Benchmark for C6H5O4N2F (P21/c)

Volume
- calculated, r2SCAN+rVV10: 9.32 Å³/atom
- experiment: 10.24 Å³/atom (294 K, diffraction)